{"compound": "Ba2YCu5S6", "space_group": "C2/m, monoclinic", "system": "-1.5% (100) biaxial strain", "method": "DFT (PBE)", "calculated band gap [eV]": 0.84}
{"compound": "HfSSe", "space_group": "P3m1, trigonal", "method": "PBE+D3(BJ)", "calculated band gap [eV]": 0.18}
{"compound": "Fe6Co", "space_group": "C2/m, monoclinic", "method": "DFT (PBE)", "calculated band gap [eV]": 0.00}
{"compound": "TiSiC2", "space_group": "P63mc", "method": "mBJ", "calculated band gap [eV]": 1.30}
{"compound": "B3SbP4", "space_group": "P-4m2", "method": "HSE06 hybrid DFT", "calculated band gap [eV]": 0.00}
{"compound": "In4SbAs3", "space_group": "P3m1, trigonal", "system": "+1.6% (0001) biaxial strain", "method": "PBEsol0", "remark": "doubtful: the step to a band edge, which was taken from another method's bands, may not hold here", "calculated band gap [eV]": 0.63}
{"compound": "GaAl3N4", "space_group": "P3m1, trigonal", "method": "DFT (PBEsol)", "calculated band gap [eV]": 3.30, "experiment": "Al0.75Ga0.25N (alloy, wurtzite, P63mc): band gap = 5.25 eV (film, 300 K, deep-UV photoluminescence)"}
{"compound": "Ga6SbBi5", "space_group": "Pmm2, orthorhombic", "system": "+2.4% uniaxial deformation along [100], cell otherwise fixed", "method": "DFT-LDA", "calculated band gap [eV]": 0.00}
{"compound": "ZrPtS4", "space_group": "P2/m, monoclinic", "system": "+1.5% (100) biaxial strain", "method": "GW (G₀W₀@PBE)", "calculated band gap [eV]": 1.32}
{"compound": "Sc3AlN4", "space_group": "C2/m, monoclinic", "method": "HSE03", "calculated band gap [eV]": 1.13}
{"compound": "Zn3Mn", "space_group": "Pm-3m, cubic", "method": "DFT (PBEsol)", "remark": "not the ground state", "calculated band gap [eV]": 0.00}
{"compound": "hafnium disulphide (HfS2)", "space_group": "Pa-3, cubic", "method": "HSE03", "calculated band gap [eV]": 1.10, "experiment": "HfS2 (P-3m1): band gap = 2.06 eV (an indirect gap, at 20 K, by optical transmittance and thermoreflectance, on a single crystal)"}
{"compound": "ZrO2", "space_group": "C2/m", "method": "HSE06@PBE", "calculated band gap [eV]": 6.35, "experiment": "ZrO2 (phase not stated): band gap = 5.8 eV"}
{"compound": "ScHfFe4", "space_group": "F-43m", "method": "DFT (PBEsol)", "calculated band gap [eV]": 0.00}
{"compound": "PdNi3Si4", "space_group": "Pm, monoclinic", "system": "+0.75% (001) biaxial strain", "method": "DFT (PBEsol)", "calculated band gap [eV]": 0.00}
{"compound": "IrCoAl2", "space_group": "P4/mmm", "system": "+2% uniaxial strain along [110]", "method": "DFT-LDA", "calculated band gap [eV]": 0.00}
{"compound": "Lu2C2O7", "space_group": "C2/m", "method": "HSE06@PBE", "calculated band gap [eV]": 6.13}
{"compound": "Ge2As2Te5", "space_group": "P-3m1, trigonal", "method": "HSE03", "remark": "doubtful: the k-points may have missed a band edge, or a crossing of bands", "calculated band gap [eV]": 0.47}
{"compound": "InAlPAs", "space_group": "Pmm2, orthorhombic", "method": "GW (G₀W₀@LDA)", "calculated band gap [eV]": 1.26}
{"compound": "h-magnesia", "space_group": "P63/mmc, hexagonal", "method": "HSE06 hybrid DFT", "calculated band gap [eV]": 4.84, "experiment": "MgO (Fm-3m): band gap = 7.8 eV"}
{"compound": "zinc-blende cadmium(II) sulfide", "method": "DFT (PBE)", "calculated band gap [eV]": 1.13, "experiment": "band gap = 2.4 eV (zincblende, 300 K, direct)"}
{"compound": "silicon(IV) selenide (SiSe2)", "space_group": "C2, monoclinic", "method": "DFT (PBE)", "calculated band gap [eV]": 1.39, "experiment": "SiSe2 (phase not stated): band gap = 2.4 eV"}
{"compound": "YGe2SbTe5", "space_group": "P3m1", "system": "-1.5% biaxial strain in the (0001) plane", "method": "HSE06@PBE", "calculated band gap [eV]": 0.77}
{"compound": "Mg3ZnO4", "space_group": "Pm-3m, cubic", "system": "uniaxially strained by +1.2% along [111]", "method": "GW (G₀W₀@PBE)", "calculated band gap [eV]": 4.40}
{"compound": "zinc-blende GaP", "space_group": "F-43m", "method": "DFT (PBE)", "calculated band gap [eV]": 1.59, "experiment": "band gap = 2.26 eV (approximate)"}
{"compound": "VNbO4", "space_group": "I-4m2, tetragonal", "system": "antiferromagnetic order between adjacent (001) planes", "method": "DFT (PBEsol)", "calculated band gap [eV]": 0.00}
{"compound": "In2AlP3", "space_group": "I-4m2, tetragonal", "method": "PBE0@PBE", "calculated band gap [eV]": 2.68}
{"compound": "CaSnZnO3", "space_group": "P4mm, tetragonal", "system": "1 GPa", "method": "revTPSS", "calculated band gap [eV]": 0.21}
{"compound": "monoclinic scandium(III) oxide", "method": "r2SCAN meta-GGA", "calculated band gap [eV]": 4.07, "experiment": "Sc2O3 (Ia-3): band gap = 5.7 eV"}
{"compound": "Ba2HfRuO6", "space_group": "Fm-3m, cubic", "method": "r2SCAN meta-GGA", "calculated band gap [eV]": 0.00}
{"compound": "LaBiFe2O6", "space_group": "R32", "system": "at 5 GPa", "method": "DFT (PBEsol)", "calculated band gap [eV]": 0.00, "experiment": "LaBiFe2O6 (orthorhombic perovskite, Pnma) at ambient pressure: band gap = 2.17 eV (ceramic, UV-Vis-NIR diffuse reflectance)"}
{"compound": "rock-salt lead(II) selenide", "space_group": "Fm-3m, cubic", "method": "GW (G₀W₀@PBE)", "calculated band gap [eV]": 0.61, "experiment": "band gap = 0.26 eV (NaCl type, at L)"}